Hg3BeMg2Te6 [P3m1, no. 156]; r2SCAN meta-GGA; CBM effective mass 0.05 m₀
Ga6PdCe [P4/mmm, no. 123]; PBEsol+U+SOC (remark: doubtful); density of states N(E) averaged over approximately EF ± 0.2 eV 1.151 states/eV per atom
Bi2CaBaO4I2 [Amm2, no. 38], +1% biaxial strain in the (001) plane; r2SCAN meta-GGA; calculated Eg 3.30 eV
HfGeO4 (hafnium germanate) [Pmmm, no. 47]; PET-OMat-S (machine-learned potential); K0 195 GPa [experiment: HfGeO4 (I41/a): bulk modulus = 242 GPa (high-pressure angle-dispersive powder X-ray diffraction)]
PbZnP2 [I-42d, no. 122], +3% biaxial strain in the (001) plane, other dimensions held; r2SCAN meta-GGA; calculated Eg 0.00 eV
Bi3AgSe6 [P-1, no. 2]; HSE06 hybrid DFT; calculated Eg 0.00 eV
Cd2HgS2Te [Imm2], +3% biaxial strain in the (010) plane, other dimensions held; Stillinger-Weber (force field) (remark: without LO-TO splitting); highest optical phonon frequency at Γ 344 cm⁻¹
AgBSSe [I212121, no. 24]; r2SCAN meta-GGA; ρ_calc 5.437 g/cc; ⟨dNN⟩ 2.141 angstrom; a-axis lattice constant 5.450 angstrom; lattice constant b 5.849 angstrom; c-axis lattice parameter 8.803 angstrom; average distance d_avg from Ag to the 4 nearest atoms 2.619 angstrom
beta-lithium aluminide [Fd-3m, no. 227], +0.75% biaxial strain in the (110) plane; DFT-LDA; density of states N(E) averaged over approximately EF ± 0.2 eV 0.200 states/eV per atom; ⟨vF⟩ 5.395 10⁵ m/s
CuCsC2 [P42/mmc, no. 131]; r²SCAN-L; formation energy 0.11 eV atom⁻¹
SrCs2F4 [I4/mmm, no. 139], +0.5% biaxial strain in the (001) plane; PET-OMAD-S+D3(BJ) (machine-learned potential); elastic strain energy 0.286 meV/atom; mean in-plane stress σ∥ (positive = tensile) 0.399 GPa
V2AlC MAX phase [P63/mmc], +4.5% uniaxial strain along [1-100], other dimensions held; r2SCAN meta-GGA; density of states N(E) averaged over approximately EF ± 0.2 eV 0.593 states/eV per atom; elastic strain energy 24.79 meV/atom; uniaxial stress (tension positive) 14.24 GPa